DFT results

We ran DFT (r2SCAN) on orthorhombic AsCCr₃ (No. 63) and found that its shear modulus μ is 82 GPa and its E is 197 GPa.
When triclinic As₂S₄Sr (No. 1) is calculated with hybrid DFT (HSE06), the calculated minimum vertical gap between the valence and conduction bands is 2.25 eV.
We ran the RPA on a second structure type (on r2SCAN's orbitals) on chalcopyrite CuInTe₂ and found that its relative energy of the α-NaFeO₂ structure type in the random-phase approximation is 181 meV atom⁻¹ and its abs(ΔE_RPA) relative to the alpha-NaFeO₂-type phase is 181 meV atom⁻¹.
When Ruddlesden-Popper Ba₂O₄Zr (No. 139) is calculated with DFT (r2SCAN), the calculated bandgap energy is 3.65 eV.
When orthorhombic HgS₂SeZn₂ (No. 36) is calculated with r2SCAN+rVV10, the cell volume per atom is 22.1 Å³/atom.
When HgCd2Te3 (Cc) is calculated with hybrid DFT (HSE06), the formation energy per atom is -0.49 eV per atom.
When tetragonal OTeTh (No. 129) is calculated with DFT (r2SCAN), the net spin moment is 0.00 μB/atom.
When cubic Ge₇SnTe₈ (No. 225) is calculated with r2SCAN+rVV10 (remark: with spin-orbit coupling), the energy above the convex hull of competing phases is 52 meV atom⁻¹.
We ran DFT (r2SCAN) on monoclinic Cr₁₁K₃S₁₈ (No. 12) and found that its net spin moment is 0.00 μB/atom.
We ran r2SCAN+U on monoclinic FeO₁₀P₂Ti₂ (No. 14) (remark: the magnetic order is undecided) and found that its largest local moment is 3.49 Bohr magnetons, its net magnetization is 0.27 T and its ferromagnetic stabilization energy relative to the lowest competing magnetic order is 0.0 meV per magnetic atom.
When sinoite (N₂OSi₂) is calculated with DFT (r2SCAN), the formation energy per atom is -1.83 eV per atom. Measurements on N2OSi2 (Cmc21) find a formation enthalpy of -925 kJ/mol (sinoite, 298.15 K).
When monoclinic AgAs₂LaZn (No. 10) is calculated with hybrid DFT (HSE06), the calculated minimum vertical gap between the valence and conduction bands is 0.79 eV.
When rhombohedral AlAsSZn (No. 160) is calculated with DFT (r2SCAN), the net spin moment is 0.00 μB/atom.
When PrYO3 (Pnma) is calculated with r2SCAN+U, the formation energy per atom is -3.78 eV per atom.
When rhombohedral FNRa₂ (No. 166) is calculated with DFT (r2SCAN), the shear modulus μ is 21 GPa and the E is 56 GPa.
We ran r2SCAN+rVV10 on monoclinic CCl₂N₂Sr₂ (No. 12) and found that its B0 is 49 GPa.
We ran DFT (r2SCAN) on hexagonal Al₃Ni₂Tm (No. 191) (remark: 4f moments left out) and found that its net spin moment is 0.00 μB/atom.
We ran hybrid DFT (HSE06) on Ra3In2O5F2 (I4/mmm) and found that its calculated bandgap energy is 2.85 eV.
We ran r2SCAN+U on orthorhombic Cs₆F₁₆Ni₅ (No. 64) and found that its largest local moment is 1.73 Bohr magnetons, its net magnetization is 0.00 T and its ferromagnetic stabilization energy relative to the lowest competing magnetic order is -8 meV per magnetic atom.
When cubic CaCu₃Ge₄O₁₂ (No. 204) is calculated with r2SCAN+U, the largest local moment is 0.71 Bohr magnetons, the net magnetization is 0.19 T and the ferromagnetic stabilization energy relative to the lowest competing magnetic order is 0.9 meV per magnetic atom. Experimentally, CaCu3Ge4O12 (Im-3) has an ordered moment of 1.1 μB (polycrystal, for Cu, 5 K, SQUID saturation magnetization per Cu).
We ran the RPA on the spins' coupling (on r2SCAN+U's orbitals) on orthorhombic CoCs₂F₅ (No. 65) and found that its RPA energy gain of ferromagnetic over antiparallel alignment is -42 meV per magnetic atom and its RPA cation–anion–cation exchange constant is -20.9 meV.
When α-GaLiO₂ is calculated with DFT (r2SCAN), the cell volume per atom is 8.8 Å³/atom. Experiment gives GaLiO2 (Pna21) a volume of 10.75 Å³/atom (diffraction).
We ran DFT (r2SCAN) on hexagonal La₃Si₅ (No. 190) and found that its net spin moment is 0.00 μB/atom.
When half-Heusler BiPdY (spin polarisation off) is calculated with DFT (r2SCAN), the calculated density is 8.98 g/cm3 and the E_coh is 4.55 eV per atom.